* AlN6Sc4Y (Cm, #8): AM05 calculated smallest valence-to-conduction band gap at the same k-point 0.170 eV
* Cl6TaZr (Fm-3m, #225): GGA-PBE (remark: without LO-TO splitting) highest-frequency Γ mode without LO–TO splitting 386 1/cm
* TaSnSe4 (P-3m1): r2SCAN+rVV10 (remark: doubtful: it includes the strain energy of another functional's geometry) formation energy from the elements -0.63 eV atom⁻¹
* ClI2K3 (P-3m1, #164), (11-20) biaxial strain, ε = -2.4%: PBE0 calculated band gap E_g 5.57 eV
* IrNiSi2 (Pmn21), +1.5% biaxial strain in the (001) plane: rSCAN density of states N(E) averaged over approximately E_F ± 0.2 eV 0.165 states/eV per atom
* AlCl3, sheet, -2% biaxial strain in its plane: GGA-PBEsol E(ε) − E(0) 5.508 meV per atom, average in-plane stress σ_2D (+ tensile, − compressive) -1.162 N/m
* C4Hf2NbTi (C2/m, #12), (100) biaxial strain, ε = -1.6%: r²SCAN a 10.70 Å, lattice parameter b 3.149 Å, unit-cell edge length c 5.449 Å, density 10.02 g/cm3, mean NN distance 2.221 Å, shortest Hf nearest-neighbour distance 2.260 Å
* CoPtPdNi (Pm), -1% biaxial strain in the (001) plane: EAM (force field) mean atomic volume 12.8 Å³ per atom
* GeH2O4Pb (I-42d, #122): GGA-PBEsol formation energy from the elements -1.40 eV atom⁻¹
* AsB3Sb2 (Imm2, #44), (001) biaxial strain, ε = +1.5%: GGA-PBEsol (remark: without LO-TO splitting) highest-frequency Γ mode without LO–TO splitting 651 1/cm
* O6SnSr2Ta (P4/mmm, #123): MACE-MPA-0 (machine-learned potential) wavenumber of the lowest-lying optical phonon at the Brillouin zone centre (negative if imaginary) 11.38 1/cm
* CFKO3Sr (P-6m2, #187), (11-20) biaxial strain, ε = +1%: LAK calculated band gap E_g 4.17 eV [experiment: unstrained CFKO3Sr (P-6m2): optical gap 6.36 eV (single crystal, UV transmission cut-off wavelength)]